First-principles data

compound  space group  case  functional  result  measured
AgCu2CrO4  C2/c  -  PBE+U  unit-cell edge length a 9.955 Å; b 4.810 Å; cell length c 9.840 Å; β angle of the conventional unit cell 118.6 deg  -
D022 VPt3  -  uniaxial [110] strain of -1%  PBEsol  unit-cell edge length a 3.824 Å; cell length c 7.867 Å; theoretical density 18.37 g/cm³; mean nearest-neighbour (NN) spacing 2.690 Å; shortest V–X distance (X in the first shell) 2.690 Å; first-shell V bond distance (max.) 2.743 Å  unstrained VPt3 (I4/mmm): a = 3.861, c = 7.824 Å (diffraction)
In4TeSeS2  -  two-dimensional crystal  r2SCAN  unit-cell edge length a 4.040 Å; b 6.951 Å; mean nearest-neighbour (NN) spacing 2.589 Å; thickness t measured between outermost atomic centres 5.601 Å  -
tetragonal SrPbSn2O6  #123  -  r2SCAN  unit-cell edge length a 4.068 Å; cell length c 8.137 Å; theoretical density 7.749 g/cm³; mean nearest-neighbour (NN) spacing 2.199 Å  -
cubic Y2CdSe4  #227  at p = 1 GPa  LDA  unit-cell edge length a 11.42 Å; theoretical density 5.403 g/cm³; mean nearest-neighbour (NN) spacing 2.645 Å; shortest Y–X distance (X in the first shell) 2.792 Å; first-shell Y bond distance (max.) 2.792 Å; ΔV/V -1.468 %  Y2CdSe4 (spinel, Fd-3m) at ambient pressure: a = 11.65 Å
Bi4Sb2Te9  C2/m  -3% uniaxial strain along [010]  PBE+D3(BJ)  unit-cell edge length a 20.49 Å; b 4.217 Å; cell length c 14.49 Å; theoretical density 7.568 g/cm³; mean nearest-neighbour (NN) spacing 3.054 Å; shortest Te–X distance (X in the first shell) 2.995 Å  -
ZnPbO2  P4mm  -  rev-vdW-DF2  unit-cell edge length a 3.988 Å; cell length c 12.86 Å; theoretical density 7.416 g/cm³; mean nearest-neighbour (NN) spacing 2.153 Å  -
orthorhombic La2Ni2GaAs  #44  +1.5% (001) biaxial strain  PBEsol  unit-cell edge length a 4.149 Å; b 4.184 Å; cell length c 14.25 Å; theoretical density 7.247 g/cm³; mean nearest-neighbour (NN) spacing 2.623 Å; shortest Ga–X distance (X in the first shell) 2.402 Å  -
trigonal HgO  #154  -  r2SCAN+D3(BJ)  unit-cell edge length a 3.584 Å; cell length c 8.746 Å; theoretical density 11.09 g/cm³; mean nearest-neighbour (NN) spacing 2.063 Å  a = 3.577, c = 8.681 Å (diffraction), density = 11.14 g/cm³ (trigonal)
tetragonal HoFe4Ni5Si4  #140  -  PBE  unit-cell edge length a 7.772 Å; cell length c 11.44 Å  -
L1₁-ordered PtCu  -  uniaxial [0001] strain of +2%  PBE  unit-cell edge length a 2.728 Å; cell length c 13.21 Å; theoretical density 15.12 g/cm³; mean nearest-neighbour (NN) spacing 2.708 Å; shortest Cu–X distance (X in the first shell) 2.708 Å; first-shell Cu bond distance (max.) 2.728 Å  unstrained PtCu (hongshiite, R-3m): density = 15.63 g/cm³; unstrained PtCu (L1_1 (rhombohedral, ordered), R-3m): a = 2.7, c = 12.9 Å
orthorhombic CsMnAlF6  #74  -  PBE+U  unit-cell edge length a 7.262 Å; b 7.570 Å; cell length c 10.43 Å  -
rhombohedral B5NP2As2  #160  -  PBE  unit-cell edge length a 3.203 Å; cell length c 38.94 Å; theoretical density 4.029 g/cm³; mean nearest-neighbour (NN) spacing 1.882 Å  -
SrZrO3  Pnma  +0.75% uniaxial strain along [010]  PBEsol  unit-cell edge length a 5.806 Å; b 8.224 Å; cell length c 5.746 Å; theoretical density 5.492 g/cm³; mean nearest-neighbour (NN) spacing 2.176 Å; shortest Zr–X distance (X in the first shell) 2.090 Å  SrZrO3 (perovskite, Pnma): a = 4.1 Å (on the paper's own axes); unstrained SrZrO3 (Pnma): density = 5.52 g/cm³ (theoretical (X-ray) density, alternative report)
trigonal ScAl2BSb4  #156  -  PBE  unit-cell edge length a 4.215 Å; cell length c 14.79 Å; theoretical density 4.354 g/cm³; mean nearest-neighbour (NN) spacing 2.566 Å  -
rhombohedral BiFeO3  -  uniaxial [1-100] strain of -2%  PBEsol  unit-cell edge length a 5.480 Å; cell length c 13.69 Å; theoretical density 8.615 g/cm³; mean nearest-neighbour (NN) spacing 2.003 Å; shortest Bi–X distance (X in the first shell) 2.290 Å; first-shell Bi bond distance (max.) 2.471 Å  unstrained BiFeO3 (R3c): density = 8.4 g/cm³; unstrained BiFeO3 (R3c): a = 5.572, c = 13.853 Å (295 K, X-ray powder diffraction)
triclinic Li2NiW2O8  #2  -1% (010) biaxial strain  PBE  unit-cell edge length a 4.905 Å; b 5.644 Å; cell length c 5.826 Å; theoretical density 6.941 g/cm³; mean nearest-neighbour (NN) spacing 1.888 Å; shortest W–X distance (X in the first shell) 1.791 Å  Li2NiW2O8 (triclinic, P-1): a = 4.904, b = 5.597, c = 5.836 Å (300 K, powder XRD refinement, on the paper's own axes)
ruthenarsenite (RuAs)  -  uniaxial [001] strain of -2%  r2SCAN  unit-cell edge length a 5.692 Å; b 3.438 Å; cell length c 6.208 Å; theoretical density 9.624 g/cm³; mean nearest-neighbour (NN) spacing 2.456 Å; shortest As–X distance (X in the first shell) 2.456 Å  RuAs (Pnma): a = 5.717, b = 3.338, c = 6.313 Å (powder X-ray diffraction, on the paper's own axes)
rhombohedral Ta5Al2C3  #166  at p = 8 GPa  PBE  unit-cell edge length a 3.066 Å; cell length c 49.23 Å; theoretical density 12.37 g/cm³; mean nearest-neighbour (NN) spacing 2.303 Å; shortest C–X distance (X in the first shell) 2.165 Å; first-shell C bond distance (max.) 2.202 Å  -
NdFeNi4  P-6m2  at 8 GPa  PBEsol  unit-cell edge length a 4.787 Å; cell length c 3.865 Å; theoretical density 9.413 g/cm³; mean nearest-neighbour (NN) spacing 2.441 Å; shortest Ni–X distance (X in the first shell) 2.376 Å; first-shell Ni bond distance (max.) 2.394 Å  -
hexagonal Cd2Zn  #194  at p = 6 GPa  PBE  unit-cell edge length a 4.709 Å; cell length c 5.832 Å; theoretical density 8.604 g/cm³; mean nearest-neighbour (NN) spacing 2.785 Å; average Zn-site bond length (11 nearest neighbors) 2.955 Å  -
monoclinic Zn2Hg2Se3Te  #6  at p = 4 GPa  PBEsol  unit-cell edge length a 6.903 Å; b 4.103 Å; cell length c 7.079 Å; theoretical density 7.425 g/cm³; mean nearest-neighbour (NN) spacing 2.482 Å; shortest Te–X distance (X in the first shell) 2.565 Å  -
hexagonal TaWMo2Se8  #187  -1.6% (0001) biaxial strain  PBE+D3(BJ)  unit-cell edge length a 3.264 Å; cell length c 25.54 Å; theoretical density 8.374 g/cm³; mean nearest-neighbour (NN) spacing 2.537 Å; shortest Mo–X distance (X in the first shell) 2.524 Å; first-shell Mo bond distance (max.) 2.525 Å  -
Li5Fe2Ni5O12  C2  -  PBE+U  unit-cell edge length a 5.033 Å; b 8.884 Å; cell length c 9.757 Å; β angle of the conventional unit cell 100.8 deg  -
monoclinic Sn2GeSi3N8  #6  -  r2SCAN  unit-cell edge length a 7.885 Å; b 3.097 Å; cell length c 7.951 Å; theoretical density 4.850 g/cm³; mean nearest-neighbour (NN) spacing 1.809 Å; β angle of the conventional unit cell 116.7 deg  -
monoclinic WP2  -  +1% (010) biaxial strain  PBEsol  unit-cell edge length a 8.552 Å; b 3.132 Å; cell length c 7.527 Å; theoretical density 9.276 g/cm³; mean nearest-neighbour (NN) spacing 2.397 Å; shortest W–X distance (X in the first shell) 2.478 Å  WP2 (alpha, monoclinic OsGe2-type, C2/m): a = 8.49, b = 3.162, c = 7.456 Å (single crystal, single-crystal X-ray diffraction, on the paper's own axes); unstrained WP2 (α, C2/m): density = 9.3 g/cm³
tetragonal Cs4TiSnCl12  #123  at p = 2 GPa  PBEsol  unit-cell edge length a 6.987 Å; cell length c 9.852 Å; theoretical density 3.879 g/cm³; mean nearest-neighbour (NN) spacing 2.627 Å; shortest Cs–X distance (X in the first shell) 3.474 Å; first-shell Cs bond distance (max.) 3.506 Å  -
rhombohedral Li2Cd2NAs  #160  at p = 15 GPa  PBEsol  unit-cell edge length a 3.907 Å; cell length c 18.89 Å; theoretical density 6.534 g/cm³; mean nearest-neighbour (NN) spacing 2.227 Å; shortest N–X distance (X in the first shell) 2.011 Å; first-shell N bond distance (max.) 2.359 Å  -
orthorhombic ZrTiO4  #65  uniaxial [001] strain of +1.5%  LDA  unit-cell edge length a 6.547 Å; b 6.625 Å; cell length c 3.132 Å; theoretical density 4.965 g/cm³; mean nearest-neighbour (NN) spacing 1.972 Å; shortest Zr–X distance (X in the first shell) 2.065 Å  unstrained ZrTiO4 (orthorhombic, Pbcn): density = 5.15 g/cm³ (theoretical density from unit cell)
hexagonal WSi2  #180  -4.5% (0001) biaxial strain  PBE  unit-cell edge length a 4.405 Å; cell length c 6.876 Å; theoretical density 10.35 g/cm³; mean nearest-neighbour (NN) spacing 2.515 Å; shortest Si–X distance (X in the first shell) 2.506 Å; first-shell Si bond distance (max.) 2.626 Å  unstrained WSi2 (CrSi2 type (C40), P6222): density = 10.12 g/cm³ (X-ray density); unstrained WSi2 (hexagonal, P6222): a = 4.614, c = 6.414 Å
trigonal K2PtC2  #164  uniaxial [11-20] strain of +3%  r2SCAN  unit-cell edge length a 5.116 Å; cell length c 5.195 Å; theoretical density 4.104 g/cm³; mean nearest-neighbour (NN) spacing 2.091 Å; shortest K–X distance (X in the first shell) 2.979 Å; first-shell K bond distance (max.) 3.059 Å  unstrained K2PtC2 (P-3m1): a = 5.094, c = 5.227 Å (4 K, neutron powder diffraction)
monoclinic Sn2Cu5Te7  #5  uniaxial [001] strain of -3%  PBEsol  unit-cell edge length a 13.56 Å; b 6.106 Å; cell length c 9.236 Å; theoretical density 6.340 g/cm³; mean nearest-neighbour (NN) spacing 2.564 Å; shortest Cu–X distance (X in the first shell) 2.523 Å  Sn2Cu5Te7 (C2): a = 13.544, b = 6.044, c = 9.577 Å (powder X-ray diffraction, on the paper's own axes)